Calculated properties

Q: What does PBE+D3 give for SnPbCa$_{2}$F$_{8}$ (P4mm) (remark: doubtful: it includes the strain energy of another functional's geometry)?
A: The E$_{f}$ is -3.00 eV per atom.

Q: What does GGA-PBEsol give for Nb$_{2}$Se$_{5}$ (I4/mmm)?
A: The E$_{f}$ is -0.20 eV per atom.

Task: estimate the PET-OMat-S (machine-learned potential) result for ordered Sn$_{1.5}$Ge$_{0.5}$C (P3m1) (remark: doubtful: it includes the strain energy of another functional's geometry).
Answer: E$_{f}$ 0.72 eV per atom

Q: What does Stillinger-Weber (force field) give for ordered Cd$_{0.5}$Zn$_{0.5}$S$_{0.75}$Se$_{0.25}$ (Pmm2) (remark: without LO-TO splitting)?
A: The highest optical phonon frequency at Γ is 445 1/cm.

Task: estimate the rSCAN result for Ge$_{2}$Ga$_{2}$Te$_{5}$ (P$\bar{3}$m1).
Answer: density of electronic states g(E) within roughly 0.2 eV on either side of the Fermi level 0.336 states/eV per atom

Q: What does vdW-DF-C09 give for ordered WZrSe$_{3.5}$Te$_{0.5}$ (P3m1)?
A: The density of electronic states g(E) within roughly 0.4 eV on either side of the Fermi level is 0.261 states/eV per atom.

Task: estimate the GGA-PBEsol result for baddeleyite (zirconia).
Answer: energy difference ΔE with respect to the Pbcn phase -75.38 meV per atom

Q: What does PET-OMat-S (machine-learned potential) give for WAlN2 (Pmm2)?
A: The V/N is 9.7 Å3/atom.

Task: estimate the rev-vdW-DF2 result for rock-salt CsF (Fm-3m).
Answer: V/N 27.7 Å3/atom
Experiment gives CsF (Fm-3m) a volume of 27.11 Å³/atom (diffraction).

Q: What does PET-MAD-S 1.6 (machine-learned potential) give for ScLaSi$_{2}$O$_{7}$ (C2) (under biaxial strain of -2% in the (001) plane)?
A: The elastic strain energy is 5.969 meV per atom and the mean in-plane stress σ$_{∥}$ (positive = tensile) is -3.772 GPa.

Task: estimate the LDA result for a two-dimensional crystal of PtSSe.
Answer: calculated bandgap energy 1.41 eV

Q: What does GGA-PBEsol give for Ga3NAs2 (P3m1) (on the lattice of Ga3NSb2)?
A: The mean nearest-neighbour distance is 2.308 angstrom and the mean distance between the arsenic site and the 4 closest atoms is 2.544 angstrom.

Q: What does r²SCAN give for ordered In$_{0.5}$Al$_{0.5}$N (Cm) (under biaxial strain of -1.2% in the (100) plane)?
A: The elastic strain energy is 4.257 meV per atom and the mean in-plane stress σ$_{∥}$ (positive = tensile) is -4.289 GPa.

Task: estimate the r²SCAN result for ordered Ba$_{0.5}$Sr$_{0.5}$RuO$_{3}$ (Imm2).
Answer: magnetization M 0.40 μ_B/atom

Q: What does PBE+D3(BJ) give for 2H-tin disulfide (P$\bar{3}$m1) (-0.5% uniaxial strain parallel to [1$\bar{1}$00]) (remark: without LO-TO splitting)?
A: The highest optical phonon frequency at Γ is 336 1/cm.
In the lab, unstrained SnS2 (P-3m1) shows a highest zone-centre phonon of 339 cm⁻¹ (single crystal, room-temperature far-infrared reflectivity).

Task: estimate the MACE-MPA-0 (machine-learned potential) result for Cu4In3GaO8 (P-3m1) (+1.5% biaxial strain in the (0001) plane).
Answer: V/N 13.9 Å3/atom